* GaNTi₃ [Pm-3m, #221]: r2SCAN meta-GGA calculated density 5.51 g/cm3, atomization energy per atom 5.40 eV per atom, DOS at EF 0.824 per eV per atom
* BaNa₂O₄Si [Pnma, #62]: r2SCAN meta-GGA average volume per atom 14.1 Å3/atom
* O₆SSr₃ [P2₁/c, #14]: r2SCAN meta-GGA average volume per atom 15.6 Å3/atom
* MnSiZr₄ [P4/mcc, #124]: r2SCAN meta-GGA average volume per atom 19.9 Å3/atom
* CrMn₂S₆Sb [C2/m, #12]: r2SCAN+rVV10 average volume per atom 19.9 Å3/atom
* CaFeO₅V [C2/c, #15]: r2SCAN+U ΔHf -2.51 eV per atom
* Ag2GaAlTe4 [I-4]: r2SCAN meta-GGA calculated density 5.56 g/cm3, E_hull (compound itself excluded from the hull) 1 meV per atom, atomization energy per atom 3.04 eV per atom
* CrAgGe2 [P1]: r2SCAN meta-GGA (remark: the magnetic order is undecided) maximum atomic magnetic moment μ_max 2.51 μ_B, magnetization 0.13 T, absolute DOS spin polarization at EF 1 %
* CdCo₃S₄ [P-43m, #215]: r2SCAN meta-GGA G 27 GPa, Young's modulus of elasticity 72 GPa
* Gd₂MoO₅ [P2/m, #10]: r2SCAN meta-GGA calculated density 7.44 g/cm3, E_hull (compound itself excluded from the hull) 26 meV per atom, atomization energy per atom 6.65 eV per atom
* Au₃Fe₃MoSnZn [Immm, #71]: r2SCAN meta-GGA (remark: the magnetic order is undecided) net magnetic moment μ 0.86 μB/atom
* Ir₅Os₂Re₂Ru₃ [Pm, #6]: r2SCAN meta-GGA ΔHf -0.15 eV per atom
* B₄CSc₃ [R-3m, #166]: r2SCAN meta-GGA ΔHf -0.78 eV per atom
* CCeCo [P2₁/c, #14]: r2SCAN meta-GGA K0 105 GPa
* BMo₃N₅ [P-3, #147]: r2SCAN meta-GGA average volume per atom 11.5 Å3/atom
* Mo₂O₇W [P6₃, #173]: r2SCAN+rVV10 average volume per atom 11.1 Å3/atom
* Ca5P3 [C2/m]: r2SCANh calculated band gap Eg 0.29 eV
* Hf₂O₅Zn [P6₃/mmc, #194]: r2SCAN meta-GGA net magnetic moment μ 0.00 μB/atom
* AsSe₂ [P2₁, #4]: r2SCAN meta-GGA K0 11 GPa
* Mn₃NPt antiperovskite, (100) slab: r2SCAN meta-GGA surface energy σ 1.56 J/m^2
* SiY₄Zr [Pbcm, #57]: r2SCAN meta-GGA calculated band gap Eg 0.00 eV
* CP₂Sr₂Y₂ [C2/m, #12]: r2SCAN meta-GGA calculated density 3.56 g/cm3, E_hull (compound itself excluded from the hull) 71 meV per atom, atomization energy per atom 4.80 eV per atom, DOS at EF 0.21 per eV per atom
* anti-Ruddlesden–Popper As₂Ca₄O [I4/mmm, #139]: r2SCAN+rVV10 G 47 GPa, Young's modulus of elasticity 113 GPa
* TiN [F-43m]: r2SCAN meta-GGA average volume per atom 12.0 Å3/atom [lab value: TiN (Fm-3m): volume = 9.51 Å³/atom (diffraction)]